DFT results

formula	symmetry	system	theory	remark	result	experimental value
KRbSnCl<sub>6</sub>	P3m1	-	hybrid DFT (HSE06)	-	calculated band gap 4.04 eV	-
Ca4SnN4	P-1	-	r²SCAN50	-	calculated smallest direct gap 4.708 eV	-
In<sub>6</sub>P<sub>5</sub>As	P-4m2	-	DFT (r2SCAN)	-	energy of formation -0.38 eV/atom	-
wurtzite gallium monophosphide	P6<sub>3</sub>mc	-	DFT (r2SCAN)	-	lowest optical phonon at the zone centre (negative if imaginary) 86.99 cm⁻¹; mean lattice thermal conductivity at 300 K 116.7 W/(m K); lattice thermal conductivity across the c axis at 300 K 118.7 W/(m K); mean lattice thermal conductivity at 300 K with a single isotope of each element 129.1 W/(m K)	GaP (F-43m): thermal conductivity 77 W/(m K) (300 K, handbook value); GaP (zincblende, F-43m): thermal conductivity 0.8 W/(cm K) (300 K)
KInS	P2<sub>1</sub>/m	+1% biaxial strain parallel to (001)	DFT (r2SCAN)	-	static permittivity 13.0	-
beta-mercury(II) sulfide	-	-	SCAN+rVV10	-	volume 25.5 Å³/atom	volume 25.05 Å³/atom (diffraction)
Li<sub>2</sub>Ga	Cmcm	-1% strain applied along the [010] axis	DFT (LDA)	-	volume 14.2 Å³/atom	unstrained Li2Ga (Cmcm): volume 15.83 Å³/atom (diffraction)
YScNb<sub>2</sub>O<sub>8</sub>	P2	-	TASK	-	mean electron mass 2.25 m_e	-
ScRhZn<sub>3</sub>Cd	R3m	-	DFT (r2SCAN)	-	mean electron mass 1.03 m_e	-
CoGa<sub>2</sub>	P4/mmm	-	DFT-PBEsol	-	bulk modulus 136 GPa	-
Sr<sub>2</sub>ScNbO<sub>6</sub>	C2/m	-	DFT (r2SCAN)	-	energy of formation -3.47 eV/atom	-
CaMg<sub>2</sub>Te<sub>3</sub>	Immm	-	PET-OMAD-S (machine-learned potential)	-	lowest optical phonon at the zone centre (negative if imaginary) 64.57 cm⁻¹	-
ordered Mg<sub>0.5</sub>Hg<sub>0.5</sub>S	R-3m	+0.5% biaxial strain parallel to (0001)	WC	-	volume 24.0 Å³/atom	-
ScHfN<sub>2</sub>	P4/mmm	-	SCAN	doubtful: it includes the strain energy of another functional's geometry	energy of formation -2.12 eV/atom	-
Li<sub>2</sub>BeSiTe<sub>4</sub>	I-4	-	HISS	-	bulk modulus 35 GPa	-
CaSc<sub>2</sub>B<sub>2</sub>O<sub>7</sub>	R32	at 2 GPa	DFT-PBEsol	-	lowest optical phonon at the zone centre (negative if imaginary) -32.50 cm⁻¹; mean electronic relative permittivity 2.870; long-wavelength refractive index (mean over directions) 1.694; birefringence (extraordinary less ordinary index) 0.014	-